Calculated properties

Mg6Ir2Ag (P-3m1)
functional: HSE12s
density of states within about 0.2 eV of the Fermi level: 0.377 states/eV per atom

Cr2Ru3Al (P4/mmm)
functional: DFT-PBEsol
formation energy: -0.13 eV/atom

Ni7Pd2 (P-31m)
functional: EAM (force field)
elastic constant C44: 55.05 GPa
Poisson's ratio (Hill average): 0.327
longitudinal speed of sound in a polycrystal: 5.013 km/s
transverse speed of sound in a polycrystal: 2.544 km/s
elastic Debye temperature: 371.5 K

Ru2BC3 (Fmm2)
functional: PBEsol+DMFT
largest lasting moment of a d shell in the paramagnet: 0.210 μB
largest instantaneous moment of a d shell: 1.569 μB
mass enhancement of the quasiparticles: 1.264

Cs2NiTeO6 (P-3m1)
functional: DFT-HSE06
calculated smallest direct gap: 3.336 eV

Mg4La2PtAg (Amm2)
functional: DFT-HSE06
density of states within about 0.2 eV of the Fermi level: 0.469 states/eV per atom
shear modulus (Hill average): 25.69 GPa
Young's modulus (Hill average): 66.46 GPa
Poisson's ratio (Hill average): 0.293
longitudinal speed of sound in a polycrystal: 3.909 km/s
transverse speed of sound in a polycrystal: 2.114 km/s

Nb3B4 (Immm), (100) plane strained biaxially by -1%
functional: DFT-r2SCAN
lattice constant a: 3.161 Å
lattice constant b: 3.269 Å
lattice constant c: 13.96 Å
density: 7.414 g/cm³
mean distance to the nearest neighbour: 2.060 Å
shortest distance from B to its first shell of neighbours: 1.790 Å
experiment: Nb3B4 (Immm): a = 3.137, b = 3.305, c = 14.82 Å (diffraction, on the paper's own axes); unstrained Nb3B4 (orthorhombic, Immm): density 7.28 g/cm³ (theoretical density)

VNi6Si (P4/mmm)
functional: optB88-vdW
density of states within about 0.2 eV of the Fermi level: 0.755 states/eV per atom

In4NPBi2 (P3m1), at 8 GPa
functional: DFT-PBEsol
calculated band gap: 0.00 eV

Fr3HF2 (P-3m1)
functional: DFT-PBEsol
hole mass (harmonic mean over directions): 6.241 m_e
shear modulus (Hill average): 9.11 GPa
Young's modulus (Hill average): 23.41 GPa
elastic constant C11: 29.39 GPa
elastic constant C12: 11.14 GPa

ScHI2 (R3m)
functional: RPA@r2SCAN
remark: doubtful: it includes the strain energy of another functional's geometry
formation energy: -1.22 eV/atom

Ag4Hg2Sn2SeS3Te4 (Cm)
functional: DFT-HSE06
calculated band gap: 0.30 eV